First-principles data

## 4H-tin disulfide [P63mc], two-dimensional crystal, 2-layer-thick film
PBE+D3(BJ) results
calculated E_g: 1.4 eV
measured: bulk SnS2 (4-layer polytype, P63mc): band gap 2.22 eV (optical absorption)

## Si6CN7 [Pm], near configuration
PET-OMat-S (machine-learned potential) results
E(pair) − E(isolated defects): -0.097 eV

## YScSi2O7 [C2], N-for-O substitution (site 4 of 4), 7.14% N doping
PBEsol results
length of lattice vector a: 6.668 angstrom
lattice parameter b: 8.761 angstrom
unit cell dimension c: 4.724 angstrom
avg. dopant–NN distance: 1.706 angstrom
relative change in mean atomic volume: 1.428 %

## TiW2NbSi4 [Pmm2], neutral Ti-on-W antisite (next to 4 Nb, 6 Si and 2 W), 32-atom cell
optB88-vdW results
DOS near E_F (about ±0.4 eV): 0.467 states/eV per atom

## HZO (HfZrO4), thin (010)-oriented layer, thickness ≈ 7 Å, indexed as {100} in the underlying tetragonal cell, Se substituted for the outermost O
revTPSS results
VBM depth below vacuum: 4.5 eV

## Co3NiSi8 [Cmmm], neutral vacant Si site (next to 2 Co and 2 Ni), 24-atom supercell, referenced to the pure elements
PBEsol results
E_f: 2.7 eV

## HfSn3O8 [Pmmm], neutral vacant O site (site 1 of 4), 24-atom supercell, referenced to the pure elements
r2SCAN results
E_f: 4.7 eV

## Ti2W3(100) slab [C2/m], d_slab = 12.9 Å
rev-vdW-DF2 results
DOS near E_F (about ±0.2 eV): 1.211 states/eV per atom

## Ta2NbCN2 [Amm2], (010) surface, 18.2 Å film
BLYP results
remark: doubtful: it includes the strain energy of another functional's geometry
E_surf: 2.8 J/m²

## LaCu2Si2(100) slab [I4/mmm], d_slab = 8.2 Å
PET-OMAD-S (machine-learned potential) results
E_surf: 1.3 J/m²

## ZrPtS2Se2 [P3m1], Ta-for-Zr substitution, substituted fraction x = 1/4
LAK results
DOS near E_F (about ±0.4 eV): 0.184 states/eV per atom

## HfSSe, neutral vacant Hf site in a sheet, 36-atom supercell, referenced to the pure elements
PBEsol results
remark: doubtful: it includes the strain energy of another functional's geometry
E_f: 7.6 eV

## LaYNb2O8 [C2], Ti substituting for Nb (site 2 of 2), 1 in 4
PBEsol results
ΔE_sub: 1.7 eV

## ZnSnN2 [R3m], neutral Zn vacancy, 28-atom cell
LDA results
remark: doubtful
net spin magnetisation per cell: 1.901 μ_B

## AuIn2Sb2 [P2/c]
PBE+D3(BJ) results
remark: doubtful: it includes the strain energy of another functional's geometry
enthalpy of formation: 0.0 eV atom⁻¹

## cadmium chloride (CdCl2) [R-3m], two-dimensional crystal, 2-layer-thick film
r2SCAN+D3(BJ) results
⟨d_NN⟩: 2.643 angstrom
height difference Δz between the highest and lowest atoms: 8.793 angstrom
mean interlayer spacing ⟨d⟩: 5.894 angstrom

## GaAlO3 [R32], Ge-for-Al substitution, substituted fraction x = 1/8
r2SCAN results
ΔE_sub: 6.7 eV

## CsRbLiInCl6 [R3m]
r2SCAN+D3(BJ) results
remark: doubtful: it includes the strain energy of another functional's geometry
formation energy referenced to the R-3m phases of Cs2LiInCl6 and Rb2LiInCl6: 1.604 meV per atom

## Cd3SeS2 [Imm2], (100) surface, 10.4 Å film
r2SCAN results
⟨d_NN⟩: 2.521 angstrom
z_max − z_min of the slab's atomic positions: 8.956 angstrom
min. internuclear distance: 2.459 angstrom

## Ru2CuAl [Pmn21], (100) surface, 4.3 Å film
MACE-MPA-0 (machine-learned potential) results
E_surf: 1.6 J/m²

## β-tin nitride(0001) slab [P63/m], d_slab = 5.2 Å
PBE+D3(BJ) results
VBM depth below vacuum: 5.6 eV
measured: Sn3N4 (Fd-3m): ionisation energy 5.9 eV (film)

## Be3CdS2Te2(11-20) slab [R3m], d_slab = 5.9 Å
PBE results
⟨d_NN⟩: 2.233 angstrom
z_max − z_min of the slab's atomic positions: 4.452 angstrom
min. internuclear distance: 2.010 angstrom

## Janus SnSSe [P3m1], two-dimensional crystal, 4-layer-thick film
PBE+D3(BJ) results
⟨d_NN⟩: 2.642 angstrom
height difference Δz between the highest and lowest atoms: 20.89 angstrom
mean interlayer spacing ⟨d⟩: 5.938 angstrom

## cristobalite-like boron arsenate(100) slab, d_slab = 4.6 Å
r2SCAN results
calculated lowest direct bandgap: 3.443 eV